Simulation summary

As measured, CuO (C2/c) has a volume of 10.13 Å³/atom (diffraction).
Q: What does rev-vdW-DF2 give for CuO (cupric oxide) [No. 129]?
A: The volume is 11.8 Å³/atom.

Q: What does r²SCAN give for MgScCuZn [No. 215]?
A: The volume is 17.0 Å³/atom.

In experiments on C17H10FN3O2 (P-1) at ambient pressure, the volume is 10.26 Å³/atom (293 K, diffraction).
Task: estimate the PET-OMat-S+D3(BJ) (machine-learned potential) result for C17H10FN3O2 [P-1] (at 3 GPa).
Answer: volume 8.5 Å³/atom

Task: estimate the r²SCAN result for Lu2Sc6SbAs7 [No. 44] (uniaxial strain ∥ [010]: +2%).
Answer: volume 22.1 Å³/atom

Q: What does HSE06 give for Cu3AgCd2Si2Se8 [No. 5]?
A: The volume is 23.5 Å³/atom.

Q: What does PET-OMat-S (machine-learned potential) give for VFe2Pt2 [No. 12] (uniaxial strain ∥ [010]: -1%)?
A: The volume is 13.6 Å³/atom.

Q: What does LDA give for LaCuCdAs2 [No. 156]?
A: The volume is 21.6 Å³/atom.

Task: estimate the MACE-MPA-0 (machine-learned potential) result for Ni4SnSi3 [Cmm2] (remark: doubtful: it relaxed to a cell whose proportions differ from the given one's by over 8%).
Answer: volume 12.8 Å³/atom

Task: estimate the GGA-PBEsol result for LaCoPtSi2 [P4/nmm] (no spin).
Answer: volume 16.8 Å³/atom

Task: estimate the r²SCAN result for ScAl5B2N8 [No. 156].
Answer: volume 9.8 Å³/atom

Q: What does MACE-MPA-0 (machine-learned potential) give for CaMg2Hf9O3 [No. 164]?
A: The volume is 18.2 Å³/atom.

Q: What does MACE-MPA-0 (machine-learned potential) give for Co3CuAl2 [No. 156] (at 6 GPa)?
A: The volume is 11.6 Å³/atom.